{"formula": "GaAlO3", "sg": "R3", "xc": "PBE", "lattice constant a [Å]": 4.995, "lattice parameter c [Å]": 13.64, "D_calc [g cm⁻³]": 4.889, "mean nearest-neighbour distance [Å]": 1.898}
{"formula": "HfTi", "sg": "R-3m", "xc": "PBEsol", "average volume per atom [A^3/atom]": 19}
{"formula": "hcp In", "sg": "P63/mmc", "experiment": "In (I4/mmm): volume 26.02 Å³/atom (diffraction)", "xc": "PBE", "average volume per atom [A^3/atom]": 28}
{"formula": "ScB5N6", "sg": "P-6m2", "xc": "MACE-MPA-0 (machine-learned potential)", "remark": "doubtful: it includes the strain energy of another functional's geometry", "heat of formation [eV/atom]": -0.2}
{"formula": "CdMgSe2", "sg": "P63mc", "xc": "HSE06@PBE", "calculated Eg^dir [eV]": 2.070}
{"formula": "Ir5La", "sg": "P6/mmm", "xc": "PBEsol", "lowest q = 0 optical phonon frequency ν_opt (minus sign if imaginary) [cm⁻¹]": 38.56}
{"formula": "SnZn2GeO6", "sg": "R3", "case": "+1.5% biaxial strain in the (10-10) plane", "xc": "rigid-ion Morse (force field)", "energy difference ΔE with respect to the unstrained lattice [meV atom⁻¹]": 5.556, "half-trace of the in-plane stress tensor (compression negative) [GPa]": 5.688}
{"formula": "InSc2YN4", "sg": "P4/mmm", "xc": "PBE", "average volume per atom [A^3/atom]": 13}
{"formula": "In6TeSSe4", "case": "2D slab", "xc": "LDA", "remark": "doubtful", "electron affinity χ [eV]": 4.5}
{"formula": "CoRuMoNb", "sg": "Pmmm", "case": "+1.2% biaxial strain in the (001) plane", "xc": "PBE", "calculated band gap [eV]": 0.0}
{"formula": "half-Heusler NiHfSi", "xc": "PBEsol", "average volume per atom [A^3/atom]": 16}
{"formula": "TiZr4N5", "sg": "R-3m", "case": "-0.5% biaxial strain in the (0001) plane", "xc": "RPBE", "calculated band gap [eV]": 0.0}
{"formula": "GeSi7", "sg": "Cm", "case": "+1.2% biaxial strain in the (001) plane", "xc": "PBEsol", "remark": "doubtful: the gap is so narrow that the bands may be inverted", "electron effective mass [m₀]": 0.26}
{"formula": "MoWNbSi6", "sg": "Fmm2", "case": "+2.4% biaxial strain in the (001) plane", "xc": "r2SCAN", "average volume per atom [A^3/atom]": 14}
{"formula": "L12 Zn3Ti", "sg": "Pm-3m", "case": "on the lattice of VZn3", "xc": "PBE", "net magnetization [μ_B/atom]": 0.0}
{"formula": "SnSe2", "sg": "Fd-3m", "case": "on the lattice of SnS2", "xc": "PET-OMat-S (machine-learned potential)", "lowest q = 0 optical phonon frequency ν_opt (minus sign if imaginary) [cm⁻¹]": 39.44}
{"formula": "MoTi2VSi8", "sg": "P4/mmm", "xc": "r2SCAN", "remark": "doubtful: it includes the strain energy of another functional's geometry", "heat of formation [eV/atom]": -0.4}
{"formula": "AlSc2YN4", "sg": "P2/m", "xc": "PET-OMAD-S (machine-learned potential)", "remark": "without LO-TO splitting", "highest Γ-point phonon frequency [cm⁻¹]": 694}
{"formula": "Al8As7Sb", "sg": "Pm", "case": "+2% biaxial strain in the (001) plane", "xc": "PET-OMat-S (machine-learned potential)", "average volume per atom [A^3/atom]": 25}
{"formula": "NiFeB2", "sg": "Amm2", "case": "+2.4% uniaxial strain along [010]", "xc": "LDA", "lattice constant a [Å]": 2.969, "cell parameter along the b axis [Å]": 2.874, "lattice parameter c [Å]": 7.147, "D_calc [g cm⁻³]": 7.416, "mean nearest-neighbour distance [Å]": 1.928, "shortest B–neighbor distance in the first coordination shell [Å]": 1.808}
{"formula": "Cd6S3Se2Te", "sg": "Cm", "xc": "PET-MAD-S 1.6+D3(BJ) (machine-learned potential)", "remark": "without LO-TO splitting", "highest Γ-point phonon frequency [cm⁻¹]": 288}
{"formula": "GaBSb2", "sg": "P3m1", "xc": "RPBE", "density of states within about 0.2 eV of the Fermi energy [states/eV per atom]": 0.087}
{"formula": "Zn4TeSe3", "sg": "P-43m", "xc": "r2SCAN", "remark": "without LO-TO splitting", "highest Γ-point phonon frequency [cm⁻¹]": 201}
{"formula": "rock-salt niobium carbide", "sg": "Fm-3m", "experiment": "volume 11.16 Å³/atom (diffraction)", "xc": "RPBE+SOC", "average volume per atom [A^3/atom]": 11}